Calculated properties

Compound & Symmetry & Case & Functional & Cell volume per atom [Å^3/atom] & measured \\
\hline
NbFeTe$_{2}$Se$_{2}$ & P$\bar{6}$m2 & - & rVV10 & 24 & - \\
In$_{5}$P$_{3}$Bi$_{2}$ & I$\bar{4}$m2 & - & DFT (PBE) & 32 & - \\
SnGeBi$_{2}$Te$_{5}$ & R3m & (0001) in-plane biaxial strain of -1.5% & DFT (LDA) & 31 & - \\
ZrVN2 & P4/mmm & - & SevenNet-0 (machine-learned potential) & 11 & - \\
MgZr2O5 & Cmcm & - & DFT (PBE) & 14 & - \\
PbMgLi$_{2}$ & P6$_{3}$/mmc & (10$\bar{1}$0) in-plane biaxial strain of +2.4% & SevenNet-0 (machine-learned potential) & 23 & unstrained PbMgLi2 (Fm-3m): volume = 19.49 Å³/atom (diffraction) \\
ordered AlSb$_{0.25}$As$_{0.75}$ & P$\bar{4}$3m & (001) in-plane biaxial strain of +2.25% & DFT (PBEsol) & 25 & - \\
PdPtNi6 & P4/mmm & - & DFT (PBEsol) & 12 & - \\